Computed values

crystal & space group & system & functional & remark & result & measured \\
\hline
Tl2Te3 & C2/c & gap: own, wavelength: 589, thickness: 500 & r²SCAN+rVV10 with independent particles and r²SCAN+rVV10's gap, at long wavelengths & - & index of refraction n(λ → ∞) at the independent-particle level 4.35; static birefringence Δn (IPA) 0.666 & - \\
KSi2N3 & P21/c & - & HSE06 hybrid DFT & - & net magnetic moment μ 0.00 μB per atom & - \\
ZrFeP & Pnma, #62 & spin-paired calculation & r2SCAN meta-GGA & - & mass per unit volume 7.14 g/cc; cohesive energy per atom 5.54 eV atom⁻¹; total density of states (TDOS) at EF 0.735 per eV per atom & - \\
CsCuZrS₃ & Cmcm, #63 & - & HSE06 hybrid DFT & - & calculated smallest direct band-gap energy Eg,dir 1.52 eV & band gap 1.42 eV (diffuse reflectance) \\
DyPd₂Ga & Fm3̄m, #225 & - & r2SCAN meta-GGA & 4f moments left out & net magnetic moment μ 0.00 μB per atom & - \\
Li₂SnO₃ & C2/c, #15 & - & HSE06 hybrid DFT & - & calculated VBM–CBM gap 4.61 eV & - \\
TlSn₂I₅ & I4/mcm, #140 & - & r²SCAN+rVV10 & - & VB1–VB2 splitting at the VBM 0.19 eV; minimum energy separation to the next conduction band for states near the CBM 0.65 eV; minimum VB1–VB2 splitting over states near the VBM 0.00 eV; larger of the average electron and hole effective masses 1.14 m₀; contrast in directionality between electrons and holes 9.0 & - \\
Cs₂Br₃Cl₃ & R3m, #160 & - & r²SCAN+rVV10 & - & mass per unit volume 3.86 g/cc; decomposition energy (negative if stable) 8 meV per atom; cohesive energy per atom 2.52 eV atom⁻¹ & - \\
LaGaN₂ & I4̄2d, #122 & - & r²SCAN+rVV10 & - & largest squared coupling factor of the longitudinal thickness mode 4.1 %; piezoelectric charge coefficient d33 along the direction of its maximum 16.5 pC/N; maximum longitudinal piezoelectric stress coefficient 1.44 C/m²; maximum piezoelectric voltage constant g33 57.0 mV m/N; hydrostatic piezoelectric strain constant 0.0 pC/N; highest piezoelectric charge constant in shear 58.6 pC/N & - \\
LiV₃Au₂H₄ & P4/mmm, #123 & spin-paired calculation & r2SCAN meta-GGA & - & V/N 9.7 Å3/atom & - \\
YbCdSn & P-62m & - & r2SCAN meta-GGA & - & mass per unit volume 8.70 g/cc; decomposition energy (negative if stable) -73 meV per atom; cohesive energy per atom 2.69 eV atom⁻¹; total density of states (TDOS) at EF 0.17 per eV per atom & - \\
HoZnBiO & P4/nmm, #129 & temperature: 300 & r2SCAN meta-GGA & - & S (undoped, 300 K, both scattering models in agreement) 0 μV K⁻¹ & - \\